Simulation summary

formula, symmetry, theory, remark, calculated energy band gap [eV], experiment
Zn15TlSi16As16P16, C2, r²SCANh, -, 0.0, -
K2Sn2Se5, C2/c, HSE, -, 1.6, -
Gd₅Y₃O₁₂, I2₁2₁2₁, HSE, -, 5.3, -
BiSnSe₂I, Pnma, HSE, -, 1.4, -
BaIn4Te7, Pmn21, HSE, -, 1.6, -
DyPtAl, Pnma, r²SCAN, 4f levels left out, 0.0, -
Y12In11AlS36, Pm, HSE06+D3, -, 3.0, -
TaMoO₅, C2/c, r²SCAN+U, -, 1.3, -
MgBeSn₂As₄, I-4, HSE06 with spin-orbit coupling, -, 1.1, -
CdBe₁₅Te₈S₈, C2, r²SCANh, -, 3.1, -
AlTe₈Se₇O₃₂, P1, r²SCANh, -, 1.5, -
SrGe3, I4/mmm, r²SCAN, -, 0.0, "band gap 0 eV (a metal, no gap)"